* BiSb5Te9, 2D sheet, uniaxial strain ε_yy = -1%, y in-plane and ⊥ shortest lattice vector: HSE06@PBE theoretical smallest valence-to-conduction band gap at the same k-point 1.266 eV
* ordered Hf0.25Ti0.75O2 [C222]: HSEsol theoretical smallest valence-to-conduction band gap at the same k-point 3.680 eV
* lead metastannate [P4mm]: HSEsol theoretical smallest valence-to-conduction band gap at the same k-point 3.865 eV [experimental value: PbSnO3 (Fd-3m): band gap 2.8 eV (powder, UV-vis diffuse reflectance)]
* Pb2TiSnO6 [P4/mmm], keeping the Ba2TiSnO6 lattice: HSE06 hybrid DFT theoretical smallest valence-to-conduction band gap at the same k-point 3.086 eV